DFT results

BaSe2O [P-421m]; DFT-PBEsol; volume 24.6 Å³/atom
21H-SiC, +1.5% (0001) biaxial strain; DFT (r2SCAN); volume 10.6 Å³/atom; vs experimental value: unstrained SiC (24-layer polytype, R3m): volume 10.37 Å³/atom (diffraction)
Ag$_3$RbF$_6$ [Cmmm, no. 65]; DFT-PBEsol; volume 16.7 Å³/atom
GaY [Cmcm, no. 63]; MACE-MPA-0 (machine-learned potential); volume 24.1 Å³/atom; vs experimental value: volume 23.79 Å³/atom (diffraction)
W$_{13}$Cu$_3$ [Amm2, no. 38]; PET-MAD-S 1.6 (machine-learned potential); volume 15.3 Å³/atom
Li$_7$Pt [Fm$\bar{3}$m, no. 225]; DFT (LDA); volume 14.6 Å³/atom
InBi [P4/nmm], -2% uniaxial strain along [110]; DFT (r2SCAN); volume 31.5 Å³/atom; vs experimental value: unstrained InBi (P4/nmm): volume 29.88 Å³/atom (diffraction)
GaB$_5$N$_3$P$_3$ [Cm, no. 8]; DFT-PBEsol; volume 9.7 Å³/atom
C$_6$H$_6$N$_2$OS$_2$ [P2$_1$, no. 4], at p = 0.5 GPa; SevenNet-0+D3(BJ) (machine-learned potential) (remark: doubtful: it relaxed to a cell whose proportions differ from the given one's by over 8%); volume 10.1 Å³/atom; vs experimental value: C6H6N2OS2 (P21) at ambient pressure: volume 11.79 Å³/atom (203 K, diffraction)
MgAl2SnO6 [P-3m1], at 6 GPa; DFT (LDA); volume 10.2 Å³/atom
BaAg2SiS3Se [Cm]; DFT-PBEsol; volume 22.9 Å³/atom
Ge$_2$SiC [R$\bar{3}$m, no. 166], at p = 0.5 GPa; GFN1-xTB (tight binding); volume 18.8 Å³/atom
Al$_2$YInN$_4$ [P3m1, no. 156], -3% (0001) biaxial strain; PET-OMat-S (machine-learned potential); volume 13.3 Å³/atom
Hf$_3$SrBa$_2$O$_9$ [Cmmm, no. 65]; vdW-DF-C09; volume 14.3 Å³/atom
hexagonal close-packed Al, ε_[0001] = +1.6%, uniaxial; EAM (force field); volume 17.1 Å³/atom; vs experimental value: unstrained Al (Fm-3m): volume 16.41 Å³/atom (diffraction)
Ba2TiSnO6 [Pmm2]; hybrid DFT (HSE06); volume 13.4 Å³/atom